Computed values

When AlLiGe (space group F-43m) is calculated with PBEsol, the bulk modulus B is 60 GPa.

In the lab, unstrained MgO (periclase, Fm-3m) shows a bulk modulus of 163 GPa (adiabatic). We ran PBEsol on MgO (space group Fm-3m) (+2.25% shear strain between [001] and [110]) and found that its bulk modulus B is 158 GPa.

When Al2NP (space group P3m1) is calculated with PBEsol, the bulk modulus B is 117 GPa.

When AlCu₂Pt (space group P-3m1) is calculated with EAM (force field), the bulk modulus B is 93 GPa.

We ran PET-MAD-S 1.6 (machine-learned potential) on L12 Rh₃Nb and found that its bulk modulus B is 239 GPa.

In the lab, CuI (F-43m) shows a bulk modulus of 36.6 GPa (powder, high-pressure neutron diffraction). When beta-CuI (space group P6₃mc) is calculated with PBEsol, the bulk modulus B is 49 GPa.

We ran EAM (force field) on Al₇Mg (space group P-6m2) and found that its bulk modulus B is 84 GPa.

As measured, Au (Fm-3m) has a bulk modulus of 171 GPa. When fcc Au is calculated with SevenNet-l3i5 (machine-learned potential), the bulk modulus B is 139 GPa.